Simulation summary

- TaSe2, substitutional Y impurity at the Ta site (Y_Ta) in a sheet, doped with 8.33% yttrium: GGA-PBE thickness excluding van der Waals radii 3.484 Å, average bond length at the dopant site (6 nearest neighbors) 2.826 Å, per-atom area change ΔA/A0 2.352 %
- monoclinic PbGeO3 (No. 8): SevenNet-l3i5 (machine-learned potential) volume per atom 16.1 Å3/atom [lab value: PbGeO3 (R-3): volume = 17.08 Å³/atom (293 K, diffraction)]
- orthorhombic ordered WGe0.5Si1.5 (No. 38): PET-OMAD-S (machine-learned potential) Hill shear modulus 161.3 GPa, Hill-averaged Young's modulus 384.4 GPa
- monoclinic ordered PbS0.8Se0.2 (No. 12): r²SCAN smallest interatomic separation 2.971 Å